bcc elemental potassium (111) surface, slab thickness = 21.4 Å
functional: r²SCAN
remark: doubtful: it includes the strain energy of another functional's geometry
surface energy: 0.1 J/m²
observed: K (bcc, Im-3m): mean surface energy = 0.149 J/m²

CdAlGaSe₄ (space group C2)
functional: PET-OMat-S+D3(BJ) (machine-learned potential)
energy of mixing from CdGa2Se4 and CdAl2Se4 in the I-4 structure: -0.126 meV/atom

W₃MoO₁₂ (space group P4), substitutional Ta impurity at the W site (site 3 of 3), 1 in every 6 substituted
functional: LDA
remark: doubtful: it includes the strain energy of another functional's geometry
substitution energy: 0.0 eV

PbSiGe6 (space group Amm2)
functional: GFN1-xTB (tight binding)
volume: 26 Å³ per atom

K₂TaNbO₆ (space group P4/mmm)
functional: r²SCAN
remark: doubtful: it includes the strain energy of another functional's geometry
formation energy: -2.9 eV per atom

MoO₃ (molybdic anhydride) (space group P4/nmm)
functional: r²SCAN
volume: 14 Å³ per atom
observed: MoO3 (Pnma): volume = 12.69 Å³/atom (diffraction)

gray arsenic
functional: LDA
lattice constant a: 3.772 Å
lattice constant c: 9.996 Å
density: 6.059 g/cm³
mean distance to the nearest neighbour: 2.525 Å
mean distance from As to its 6 nearest neighbours: 2.760 Å
observed: a = 3.754, c = 10.52 Å, density = 5720 kg/m³ (gray, rhombohedral, 293 K)

TaSiC2 (space group R3m), (11-20) surface, 6.4 Å film
functional: GGA-PBE
calculated smallest direct gap: 0.427 eV